With HSE06+D3, we obtain for monoclinic OsO<sub>4</sub> (osmium tetroxide) (space group C2/c, No. 15) (1.5 GPa) a lattice parameter along the a axis of 9.215 angstrom, a cell parameter along the b axis of 4.407 angstrom, a cell length c of 8.461 angstrom, a density ρ of 5.498 g/cm³, a mean distance to the closest neighbouring atom of 1.700 angstrom and an avg. NN distance at the Os site (4 neighbors) of 1.700 angstrom. When OsO4 (monoclinic, C2/c) at ambient pressure is measured, the density is 4.906 g/cm³ (295 K).
Calculations on tetragonal W<sub>3</sub>MoCu<sub>2</sub>Al<sub>10</sub> (space group P4/mmm, No. 123) (-1% isotropic strain within the (001) plane) with r2SCAN yield a lattice parameter along the a axis of 5.260 angstrom, a cell length c of 8.235 angstrom, a density ρ of 7.611 g/cm³, a mean distance to the closest neighbouring atom of 2.630 angstrom, a d<sub>min</sub>(Cu–first shell) of 2.630 angstrom and a d<sub>max</sub> from Cu to its first coordination shell of 2.708 angstrom.
With r2SCAN, we obtain for cubic Fe<sub>3</sub>Cd (space group Pm-3n, No. 223) a lattice parameter along the a axis of 4.827 angstrom, a density ρ of 8.264 g/cm³ and a mean distance to the closest neighbouring atom of 2.485 angstrom.
Calculations on hexagonal Pd<sub>2</sub>Si (palladium silicide) (space group P6<sub>3</sub>/mmc, No. 194) (20 GPa) with r2SCAN yield a lattice parameter along the a axis of 4.095 angstrom, a cell length c of 5.354 angstrom, a density ρ of 10.29 g/cm³, a mean distance to the closest neighbouring atom of 2.468 angstrom, a d<sub>min</sub>(Pd–first shell) of 2.364 angstrom and a d<sub>max</sub> from Pd to its first coordination shell of 2.717 angstrom. In the lab, Pd2Si (P-62m) at ambient pressure shows a density of 9.59 g/cm³.
Calculations on cubic YRhZn<sub>4</sub> (space group F-43m, No. 216) with r2SCAN yield a lattice parameter along the a axis of 7.185 angstrom, a density ρ of 8.117 g/cm³ and a mean distance to the closest neighbouring atom of 2.668 angstrom.
Calculations on NbO2 (space group Fmm2) with r²SCAN+D3(BJ) yield a lattice parameter along the a axis of 2.935 angstrom, a cell parameter along the b axis of 9.871 angstrom, a cell length c of 5.162 angstrom, a density ρ of 5.547 g/cm³ and a mean distance to the closest neighbouring atom of 2.011 angstrom. In experiments on NbO2 (tetragonal, I41/a), the density is 5.9 g/cm³ (theoretical density).
With HSE06, we obtain for hexagonal CaGaAsO (space group P6<sub>3</sub>mc, No. 186) a lattice parameter along the a axis of 3.901 angstrom, a cell length c of 11.55 angstrom, a density ρ of 4.381 g/cm³, a mean distance to the closest neighbouring atom of 2.128 angstrom, a d<sub>min</sub>(Ga–first shell) of 1.868 angstrom and a d<sub>max</sub> from Ga to its first coordination shell of 1.868 angstrom.
With r2SCAN, we obtain for tetragonal Zr<sub>4</sub>GaSi (space group I422, No. 97) a lattice parameter along the a axis of 6.662 angstrom, a cell length c of 5.375 angstrom, a density ρ of 6.441 g/cm³, a mean distance to the closest neighbouring atom of 2.799 angstrom, a d<sub>min</sub>(Si–first shell) of 2.687 angstrom and a d<sub>max</sub> from Si to its first coordination shell of 2.854 angstrom.
Calculations on Mg6SSeTe4 (space group P3m1) with HSE06 yield a lattice parameter along the a axis of 4.425 angstrom, a cell length c of 21.50 angstrom, a density ρ of 3.494 g/cm³, a mean distance to the closest neighbouring atom of 2.656 angstrom, a d<sub>min</sub>(Se–first shell) of 2.563 angstrom and a d<sub>max</sub> from Se to its first coordination shell of 2.641 angstrom.
With PBEsol, we obtain for mu-Nb<sub>6</sub>Co<sub>7</sub> (uniaxially strained by +1% along [0001]) a lattice parameter along the a axis of 4.794 angstrom, a cell length c of 25.93 angstrom, a density ρ of 9.363 g/cm³, a mean distance to the closest neighbouring atom of 2.505 angstrom, a d<sub>min</sub>(Nb–first shell) of 2.612 angstrom and a d<sub>max</sub> from Nb to its first coordination shell of 3.086 angstrom.
Calculations on monoclinic C<sub>14</sub>H<sub>10</sub> (space group P2<sub>1</sub>, No. 4) (3 GPa) with r²SCAN+D3(BJ) yield a lattice parameter along the a axis of 7.802 angstrom, a cell parameter along the b axis of 5.608 angstrom, a cell length c of 8.907 angstrom, a density ρ of 1.526 g/cm³, a mean distance to the closest neighbouring atom of 1.133 angstrom and a d<sub>min</sub>(H–first shell) of 1.076 angstrom. Experiment gives C14H10 (P21) a = 8.474, b = 6.172, c = 9.48 Å (299 K, X-ray diffraction, on the paper's own axes).
Calculations on triclinic C<sub>4</sub>H<sub>15</sub>B<sub>11</sub>Br<sub>6</sub>Si (space group P-1, No. 2) with HSE06+D3 yield a lattice parameter along the a axis of 7.674 angstrom, a cell parameter along the b axis of 10.64 angstrom, a cell length c of 12.95 angstrom, a density ρ of 2.272 g/cm³ and a mean distance to the closest neighbouring atom of 1.384 angstrom. When it is measured, a = 7.628, b = 10.69, c = 12.864 Å (single crystal, 150 K, single-crystal X-ray diffraction, on the paper's own axes).
Calculations on triclinic C<sub>9</sub>H<sub>5</sub>N (space group P-1, No. 2) (-0.75% isotropic strain within the (001) plane) with r²SCAN+D3(BJ) yield a lattice parameter along the a axis of 3.733 angstrom, a cell parameter along the b axis of 8.711 angstrom, a cell length c of 10.21 angstrom, a density ρ of 1.312 g/cm³, a mean distance to the closest neighbouring atom of 1.147 angstrom and a d<sub>min</sub>(H–first shell) of 1.080 angstrom.
Calculations on Ti2NbVO8 (space group P2/m) with PBEsol yield a lattice parameter along the a axis of 4.621 angstrom, a cell parameter along the b axis of 2.967 angstrom, a cell length c of 9.307 angstrom, a density ρ of 4.783 g/cm³, a mean distance to the closest neighbouring atom of 1.933 angstrom and a conventional unit cell angle β of 90.86 °.
With r2SCAN, we obtain for NiAs-type niobium monosulfide a lattice parameter along the a axis of 3.297 angstrom, a cell length c of 6.633 angstrom, a density ρ of 6.647 g/cm³, a mean distance to the closest neighbouring atom of 2.524 angstrom, a d<sub>min</sub>(S–first shell) of 2.524 angstrom and a d<sub>max</sub> from S to its first coordination shell of 2.524 angstrom. In the lab, it shows a = 3.32, c = 6.46 Å (NiAs type).
Calculations on Sc4SbTe4 (space group C2/m) (+1% uniaxial strain along [001]) with r2SCAN yield a lattice parameter along the a axis of 13.83 angstrom, a cell parameter along the b axis of 4.130 angstrom, a cell length c of 10.29 angstrom, a density ρ of 5.321 g/cm³, a mean distance to the closest neighbouring atom of 2.918 angstrom and a d<sub>min</sub>(Te–first shell) of 2.908 angstrom.
With PBEsol, we obtain for monoclinic KGeVCl<sub>6</sub> (space group C2, No. 5) (spin-parallel state) a lattice parameter along the a axis of 6.507 angstrom, a cell parameter along the b axis of 11.27 angstrom, a cell length c of 6.742 angstrom, a density ρ of 2.522 g/cm³ and a mean distance to the closest neighbouring atom of 2.475 angstrom.
Calculations on cubic ordered Ta<sub>2.75</sub>Nb<sub>0.25</sub>Cr (space group Pm-3m, No. 221) with r2SCAN yield a lattice parameter along the a axis of 6.398 angstrom, a density ρ of 14.53 g/cm³, a mean distance to the closest neighbouring atom of 2.767 angstrom, a d<sub>min</sub>(Nb–first shell) of 2.763 angstrom and a d<sub>max</sub> from Nb to its first coordination shell of 2.763 angstrom.
Calculations on monoclinic LaYRh<sub>2</sub>In<sub>4</sub> (space group C2/m, No. 12) (1.5 GPa) with r2SCAN yield a lattice parameter along the a axis of 10.06 angstrom, a cell parameter along the b axis of 4.451 angstrom, a cell length c of 15.80 angstrom, a density ρ of 8.383 g/cm³, a mean distance to the closest neighbouring atom of 2.748 angstrom and a d<sub>min</sub>(Rh–first shell) of 2.695 angstrom.
With r2SCAN, we obtain for monoclinic Ni<sub>3</sub>Sb<sub>4</sub> (space group C2/m, No. 12) a lattice parameter along the a axis of 12.31 angstrom, a cell parameter along the b axis of 4.011 angstrom, a cell length c of 5.476 angstrom, a density ρ of 8.437 g/cm³, a mean distance to the closest neighbouring atom of 2.590 angstrom and a conventional unit cell angle β of 105.2 °.
Calculations on NiAs-type IrSn with r2SCAN yield a lattice parameter along the a axis of 3.997 angstrom, a cell length c of 5.636 angstrom, a density ρ of 13.24 g/cm³, a mean distance to the closest neighbouring atom of 2.704 angstrom and a d<sub>min</sub>(Ir–any atom) of 2.704 angstrom. Measurements on IrSn (P63/mmc) find a = 3.988, c = 5.567 Å (NiAs type).
With PBEsol, we obtain for hexagonal Mn<sub>3</sub>Ge (space group P6<sub>3</sub>/mmc, No. 194) (uniaxially strained by +0.8% along [1-100]) a lattice parameter along the a axis of 5.111 angstrom, a cell length c of 4.101 angstrom, a density ρ of 8.549 g/cm³, a mean distance to the closest neighbouring atom of 2.474 angstrom, a d<sub>min</sub>(Mn–first shell) of 2.446 angstrom and a d<sub>max</sub> from Mn to its first coordination shell of 2.641 angstrom. When unstrained Mn3Ge (D0_19, P63/mmc) is measured, a = 5.347 Å (composition Mn3.4Ge).
Calculations on rhombohedral Cu<sub>3</sub>Se<sub>2</sub> (space group R32, No. 155) (+3.6% isotropic strain within the (0001) plane) with r2SCAN yield a lattice parameter along the a axis of 6.487 angstrom, a cell length c of 7.137 angstrom, a density ρ of 6.676 g/cm³, a mean distance to the closest neighbouring atom of 2.493 angstrom, a d<sub>min</sub>(Se–first shell) of 2.493 angstrom and a d<sub>max</sub> from Se to its first coordination shell of 2.524 angstrom. In the lab, unstrained Cu3Se2 (umangite, tetragonal, P-421m) shows a density of 6.604 g/cm³ (298 K, natural mineral).
With HSE06+D3, we obtain for triclinic C<sub>6</sub>H<sub>11</sub>NSe<sub>5</sub> (space group P1, No. 1) (2 GPa) a lattice parameter along the a axis of 6.191 angstrom, a cell parameter along the b axis of 6.635 angstrom, a cell length c of 7.109 angstrom, a density ρ of 3.077 g/cm³, a mean distance to the closest neighbouring atom of 1.266 angstrom and a d<sub>min</sub>(H–first shell) of 1.040 angstrom.